Computed values

Pb2BiTaO6 (space group R-3, No. 148), -1% uniaxial strain parallel to [11-20]
functional: HSE06@PBE
computed minimum direct energy gap: 3.006 eV

Ge3Si3N8 (space group C2), +2.4% uniaxial strain along [001]
functional: GLLB-SC
computed minimum direct energy gap: 5.044 eV

Ge2N2O (space group Cmc21)
functional: PBE0@PBE
computed minimum direct energy gap: 5.144 eV

Tl2Au2SnS4 (space group Ibam, No. 72)
functional: PBE
computed minimum direct energy gap: 1.338 eV

TlGaF4 (space group I-4m2, No. 119)
functional: GW (G0W0@PBE)
computed minimum direct energy gap: 7.114 eV

PbHgSeTe (space group P3m1, No. 156)
functional: HSEsol
remark: doubtful: the step to a band edge, which was taken from another method's bands, may not hold here
computed minimum direct energy gap: 0.608 eV

low quartz (SiO2), -2% uniaxial strain parallel to [0001]
functional: PBE
computed minimum direct energy gap: 6.174 eV
measured: unstrained SiO2 (P42/mnm): optical gap 8.75 eV (single crystal, 290 K, optical absorption threshold)

C (space group Fd-3m, No. 227), -1% biaxial strain parallel to (001)
functional: GFN1-xTB (tight binding)
computed minimum direct energy gap: 5.927 eV
measured: unstrained C (diamond, Fd-3m): smallest direct gap 7.3 eV (298 K)

half-Heusler HfNiSn (space group F-43m), -3% uniaxial strain along [111]
functional: GW (G0W0@PBEsol)
computed minimum direct energy gap: 1.631 eV

KLiTa2O6 (space group R3, No. 146)
functional: HSE06@PBE
computed minimum direct energy gap: 4.675 eV

AlInAsSb (space group Pmm2, No. 25)
functional: HSEsol
computed minimum direct energy gap: 0.803 eV

WTe2, 2D form, under an in-plane biaxial strain of +0.8%
functional: WC
computed minimum direct energy gap: 1.121 eV

ScNbO4 (space group P-4m2)
functional: PBEsol
computed minimum direct energy gap: 2.017 eV
measured: ScNbO4 (monoclinic wolframite-type, P2/c): band gap 4.8 eV (powder, UV-vis diffuse reflectance)

Hf3ZrO8 (space group P-4m2, No. 115), at the lattice parameters of Hf3TiO8
functional: revPBE
computed minimum direct energy gap: 4.430 eV

In2GaAlN4 (space group P21, No. 4), applied [100]–[010] shear of +3%
functional: PBEsol
computed minimum direct energy gap: 0.772 eV

SnBiSbTe4, sheet, -1.5% biaxial strain in its plane
functional: PBE0@PBE
computed minimum direct energy gap: 1.597 eV

Ga3AlO6 (space group Cm, No. 8), -1.5% biaxial (010) strain at constant perpendicular cell length
functional: PBEsol
computed minimum direct energy gap: 2.873 eV
measured: Al0.5Ga1.5O3 (alloy, monoclinic beta, C2/m): band gap 5.15 eV (film, XPS energy loss onset)

cubic BaCl2, +0.75% uniaxial strain parallel to [001]
functional: r2SCAN
computed minimum direct energy gap: 6.076 eV

AlIn3As4 (space group P-43m, No. 215), at the lattice parameters of AlGa3As4
functional: PBEsol
computed minimum direct energy gap: 1.180 eV

MgZnO2 (space group P-4m2)
functional: HSE06
computed minimum direct energy gap: 3.562 eV
measured: MgZnO2 (alloy, P63mc): band gap 4.5 eV (film)

zinc-blende BP, -1.5% biaxial strain parallel to (111)
functional: PBE0
computed minimum direct energy gap: 4.797 eV
measured: BP (F-43m): smallest direct gap 4.25 eV (film, photo- and electroreflectance)

Ba2YTaO6 (space group Fm-3m, No. 225), -1% uniaxial strain parallel to [110]
functional: HSE06@PBE
computed minimum direct energy gap: 5.109 eV
measured: unstrained Ba2YTaO6 (Fm-3m): band gap 4.6 eV (powder, diffuse reflectance)

Sc2H3P3O9 (space group P63/m, No. 176), +3.6% biaxial strain parallel to (0001)
functional: HSE03
computed minimum direct energy gap: 6.275 eV

MgGeN2 (space group R-3m, No. 166)
functional: GW (G0W0@PBE)
computed minimum direct energy gap: 4.142 eV
measured: MgGeN2 (Pna21): band gap 4.28 eV (film, optical transmittance)

Mg2Zn2S3Se (space group P3m1), +2.4% biaxial strain in the (10-10) plane
functional: HSE06@PBE
computed minimum direct energy gap: 2.700 eV

alpha-BeSO4
functional: HSE06@PBE
computed minimum direct energy gap: 9.237 eV

Sn2ZrTiO6 (space group R3m)
functional: HSE06
computed minimum direct energy gap: 3.260 eV

Li8BaSrB4O12 (space group Cmmm, No. 65)
functional: SCAN
computed minimum direct energy gap: 4.487 eV

trirutile-type MgTa2O6
functional: PBE
computed minimum direct energy gap: 2.905 eV
measured: optical gap 4.28 eV (at an unstated temperature, from the absorption edge in transmission, on a single crystal)

CsO (space group Immm, No. 71), +1% biaxial strain parallel to (100)
functional: PBEsol
computed minimum direct energy gap: 1.777 eV

wurtzite CdS (space group P63mc)
functional: GLLB-SC
computed minimum direct energy gap: 2.319 eV
measured: band gap 2.42 eV (bulk)

SrCaTe2 (space group P4/mmm, No. 123)
functional: HSE06@PBE
computed minimum direct energy gap: 2.498 eV